Simulation summary

## trimagnesium diarsenide [Pn-3m]
GW (G0W0@PBE) results
calculated bandgap: 1.38 eV
experimental value: Mg3As2 (cubic, Ia-3): band gap 2.6 eV

## titanium orthosilicate [P2]
GGA-PBE results
calculated bandgap: 3.91 eV

## rhombohedral chromic chloride [R-3]
HSE06 hybrid DFT results
calculated bandgap: 3.61 eV
experimental value: optical gap 1.76 eV (single crystal, low-temperature absorbance)

## B2 MnNi, (110) facet, 10.3 Å thick film
GGA-PBE results
calculated bandgap: 0.00 eV
experimental value: bulk MnNi (L1_0, P4/mmm): band gap 0 eV (a metal, no gap)

## monoclinic zirconium(IV) oxide [P21/c]
HSE06@PBE results
calculated bandgap: 5.58 eV
experimental value: band gap 5.5 eV

## hexagonal lanthanum sesquioxide [P-3m1]
DFT-LDA results
calculated bandgap: 3.73 eV
experimental value: band gap 5.4 eV

## monoclinic lanthanum orthoborate, (010) facet, 10.3 Å thick film
DFT-LDA results
calculated bandgap: 3.67 eV

## BiSbSTe2 [R3m], two-dimensional crystal, 1 ML
DFT-LDA results
calculated bandgap: 0.75 eV

## lanthanum lutetium oxide [P3m1], (11-20) facet, 7.5 Å thick film
HSE06@PBE results
calculated bandgap: 4.34 eV
experimental value: bulk LaLuO3 (perovskite, Pnma): optical gap 5.6 eV

## MoSeTe [P63mc], sheet, 2 layers
HSE06@PBE results
calculated bandgap: 1.18 eV

## TlNi2Se2 [I4/mmm], (101) facet, 3.7 Å thick film
GGA-PBEsol results
calculated bandgap: 0.00 eV
experimental value: bulk TlNi2Se2 (I4/mmm): band gap 0 eV (metallic, no gap)

## calcium hydride bromide [P4/nmm], two-dimensional crystal, thickness of 2 layers
HSE06@PBE results
calculated bandgap: 5.53 eV

## corundum-type diindium trioxide
HSE06@PBE results
calculated bandgap: 2.64 eV
experimental value: optical gap 3.7 eV (corundum (α))

## InLiAsCl [R3m], (11-20) facet, 4.2 Å thick film
HSE06@PBE results
calculated bandgap: 2.92 eV

## Os8Sc3Lu [P3m1]
GGA-PBEsol results
calculated bandgap: 0.00 eV

## α-cristobalite SiO2 [P41212], (001) surface, 5.3 Å film
DFT-LDA results
calculated bandgap: 3.26 eV
experimental value: bulk SiO2 (amorphous): band gap 8.9 eV (approximate)

## Li8SiGeO8 [Amm2]
LAK results
calculated bandgap: 5.38 eV

## In2SeS [Pmn21], (100) surface, 6.1 Å film
HSE06@PBE results
calculated bandgap: 1.37 eV

## SrCaZnWO6 [Pc]
HSE06 hybrid DFT results
calculated bandgap: 4.39 eV

## platinum disulphide [Pnnm], (001) facet, 7.4 Å thick film
GGA-PBEsol results
calculated bandgap: 0.35 eV
experimental value: bulk PtS2 (P-3m1): band gap 0.95 eV

## AlGaScN3 [Imm2]
GLLB-SC results
calculated bandgap: 3.52 eV

## RbCsGeF6 [F-43m]
HSE06@PBE results
calculated bandgap: 8.24 eV

## aluminium arsenide
GW (G0W0@PBE) results
calculated bandgap: 1.97 eV
experimental value: band gap 2.17 eV (298 K)

## copper, (111)-oriented film, thickness ≈ 10 Å
PW91 results
calculated bandgap: 0.00 eV